Task: estimate the sX-LDA result for K5PtAuO2 (P4/mmm).
Answer: theoretical band gap 0.73 eV

Q: What does r²SCAN give for ordered Cu3Si0.5Ge0.5 (Pmm2) (-3% uniaxial strain along [100])?
A: The reflectance at 589 nm is 43.75 %, the n at 589 nm is 2.732, the extinction coefficient at 589 nm is 2.345, the n at 193 nm is 1.512 and the extinction coefficient at 193 nm is 2.005.

Task: estimate the HSE result for tetragonal SrTiO3 (I4/mcm) (+1.5% biaxial strain in the (110) plane).
Answer: theoretical Eg^dir 3.278 eV, E_strain 5.713 meV per atom and mean in-plane normal stress in the tension-positive convention 5.489 GPa
Experiment gives unstrained SrTiO3 (perovskite, I4/mcm) a band gap of 3.26 eV (single crystal, 3 K, optical absorption).

Q: What does GGA-PBEsol give for Li2CN2 (I4/mmm) (-1% biaxial strain in the (001) plane)?
A: The length of lattice vector a is 3.621 Å, the cell length c is 8.748 Å, the density is 1.560 g/cm3, the average nearest-neighbor distance ⟨dNN⟩ is 1.559 Å, the min. N–1NN distance is 1.234 Å and the longest center-to-vertex distance in the N coordination polyhedron is 1.234 Å.
In experiments on unstrained Li2CN2 (tetragonal, I4/mmm), a = 3.69, c = 8.67 Å and the density is 1.51 g/cm³.

Q: What does r²SCAN give for Ag2CdGeS3Se (Cm)?
A: The average volume per atom is 23.8 A^3/atom.

Task: estimate the PET-OMat-S (machine-learned potential) result for BaLa4Y4 (I4/mmm).
Answer: ΔHf 0.10 eV per atom

Task: estimate the r²SCAN result for Zr4FeGa (P4/mcc).
Answer: ΔHf -0.23 eV per atom

Q: What does MACE-MPA-0 (machine-learned potential) give for Mg3BeN2O (P4/mmm)?
A: The lowest q = 0 optical phonon frequency ν_opt (minus sign if imaginary) is 181.7 1/cm.

Task: estimate the GGA-PBEsol result for Nb2Co4Pt3 (P-3m1) (remark: without LO-TO splitting).
Answer: highest-frequency Γ mode without LO–TO splitting 231 1/cm

Task: estimate the SevenNet-l3i5 (machine-learned potential) result for GdCuO2 (P6_3/mmc) (remark: without LO-TO splitting).
Answer: highest-frequency Γ mode without LO–TO splitting 717 1/cm

Q: What does DFT-LDA give for Np2Pd2In (P4/mbm) (remark: not the ground state)?
A: The average DOS within approximately ±0.2 eV of the Fermi level is 3.766 states/eV per atom, the spin polarisation in the vicinity of the Fermi level is 84.15 % and the largest local magnetic moment (spin contribution) is 3.596 Bohr magnetons.

Q: What does HSE give for ScPd2Ga4 (R-3m) (+1% uniaxial strain along [11-20])?
A: The average DOS within approximately ±0.2 eV of the Fermi level is 0.268 states/eV per atom, the E_strain is 0.504 meV per atom and the uniaxial stress (tension positive) is 1.045 GPa.

Q: What does r²SCAN give for MgLa2CoO6 (R-3)?
A: The average DOS within approximately ±0.2 eV of the Fermi level is 0.511 states/eV per atom, the spin polarisation in the vicinity of the Fermi level is -100 % and the largest local magnetic moment (spin contribution) is 0.765 Bohr magnetons.

Q: What does v2-sregTM give for Ru6In5Sn (Cmmm) (+2% biaxial strain in the (001) plane)?
A: The average DOS within approximately ±0.4 eV of the Fermi level is 0.977 states/eV per atom.

Task: estimate the HSE result for CsRb3Cu2Sn2 (Pm) (+1% biaxial strain in the (010) plane).
Answer: average DOS within approximately ±0.2 eV of the Fermi level 0.493 states/eV per atom

Q: What does GW (G0W0@HSE06) give for Cs3NbO8 (I-42m)?
A: The theoretical Eg^dir is 6.291 eV.